First-principles data

Within GW (G0W0 from PBE), SnGeSi2O8 in Cmm2 (-3% biaxial strain in the (001) plane) is found to have a calculated band gap of 5.24 eV.
Within HSE03, rock-salt lead(II) selenide in Fm-3m is found to have a calculated band gap of 0.70 eV. In experiments on it, the band gap is 0.27 eV (approximate).
Li2PdO2 in Immm (+3% (100) biaxial strain, out-of-plane dimension fixed) was studied in B3LYP+D3(BJ), where its calculated band gap equals 3.31 eV.
Within LDA, MgInAlO4 in R3m (+2.4% uniaxial deformation along [0001], cell otherwise fixed) is found to have a calculated band gap of 2.38 eV.
Within PW91, gamma′-tetrairon mononitride in Pm-3m (AFM, alternating (111) planes) is found to have a calculated band gap of 0.00 eV.
Within HSE06@PBE, Cd3HgZn2Te6 in P3m1 (under an applied pressure of 3 GPa) is found to have a calculated band gap of 1.18 eV.
Ga2AlP3 in Cmc21 (Cmc21 ordering, 44% unlike pairs) was studied in RPBE, where its calculated band gap equals 1.72 eV.
cubic perovskite BZO ((001) biaxial strain, ε = -1.5%) was studied in GW (G0W0 from PBEsol), where its calculated band gap equals 4.68 eV. In experiments on unstrained BaZrO3 (perovskite, Pm-3m), the band gap is 5.0 eV (powder, optical spectroscopy).
zinc-blende indium(III) antimonide was studied in optB86b-vdW, where its calculated band gap equals 0.00 eV. Experiment gives it a band gap of 0.17 eV (zinc blende, 300 K, FTIR transmittance).
Within PBE0@PBE, a sheet of AlBP2 is found to have a calculated band gap of 3.01 eV.
AlInO3 in R-3c was studied in SCAN, where its calculated band gap equals 2.73 eV.
Within r2SCAN, Pa3Sb4 in I-43d (uniaxial strain ε = +1% along [110]) is found to have a calculated band gap of 0.00 eV.
TiC2O6 in C222 was studied in PBE0, where its calculated band gap equals 5.00 eV.
Within PBEsol, Zn6S2Se3Te in P3m1 (shear strain of +1.5% between the [0001] and [1-100] directions) is found to have a calculated band gap of 0.26 eV.
Within PBEsol, Y3AlO6 in R3 (+0.8% biaxial strain in the (0001) plane) is found to have a calculated band gap of 4.45 eV.
Ta3SnTe6 in P63/mcm was studied in PW91, where its calculated band gap equals 0.00 eV.
Within LDA, InLaNb2O7 in I-4m2 is found to have a calculated band gap of 0.18 eV.
ordered Sn0.5Si0.5O2 in I41md was studied in LAK, where its calculated band gap equals 3.45 eV.
germanium(II) sulfide in Fm-3m (fixed GeSe cell) was studied in PBEsol (remark: doubtful: the gap is so narrow that the bands may be crossed or inverted), where its calculated band gap equals 0.05 eV. As measured, unstrained GeS (Pnma) has a band gap of 1.6 eV.
InGa2Al3P6 in Cm (fixed InGa2Al3As6 cell) was studied in PBEsol, where its calculated band gap equals 1.17 eV.
Within GW (G0W0 from LDA), wurtzite Si0.5Ge0.5 in P63mc (under an applied pressure of 4 GPa) is found to have a calculated band gap of 0.75 eV. In experiments on Si0.5Ge0.5 (alloy, amorphous), the optical gap is 1.45 eV (film, hydrogenated a-Si,Ge:H, about 50 at.% Ge, glow discharge, Tauc plot).
Within vdW-DF-cx, Ti3Se4 in C2/m (shear strain of +4.5% between the [001] and [010] directions) is found to have a calculated band gap of 0.00 eV. In experiments on unstrained Ti3Se4 (C2/m), the band gap is 0 eV (metallic, no gap).
Within HSE06, Ba2HfTiO6 in Fm-3m (remark: doubtful: the cells may differ in a second way, such as a distortion that only some of them made, so their differences needn't come from the stated change) is found to have a calculated band gap of 4.02 eV. When BaHf0.5Ti0.5O3 (alloy, amorphous) is measured, the optical gap is 4.6 eV (film, spectroscopic ellipsometry).
4H-carborundum (+2.4% (0001) biaxial strain, out-of-plane dimension fixed) was studied in GW (G0W0 from PBEsol), where its calculated band gap equals 2.92 eV. Experimentally, unstrained SiC (4H polytype, P63mc) has a band gap of 3.26 eV.
Ca3PBi in Pmm2 was studied in PBE+D3(BJ), where its calculated band gap equals 0.00 eV.
4H-germanium (under an applied pressure of 8 GPa) was studied in PBEsol, where its calculated band gap equals 0.19 eV.
Within PBEsol0, GaAlBN3 in P3m1 is found to have a calculated band gap of 4.79 eV.
Within r2SCAN, Ca2ZrTiO6 in Pmm2 is found to have a calculated band gap of 3.40 eV.
InGaAlP3 in P3m1 (uniaxial strain ε = -0.75% along [1-100]) was studied in HSE06@PBE, where its calculated band gap equals 1.74 eV.
Within HSE06@PBE, RbKMg2F6 in Fm-3m is found to have a calculated band gap of 9.13 eV.
ordered Ge2.5Si0.5N4 in R-3m (uniaxial strain ε = -1.2% along [1-100]) was studied in PBEsol, where its calculated band gap equals 2.04 eV.
PbB2SnO6 in R-3 was studied in LAK, where its calculated band gap equals 4.27 eV.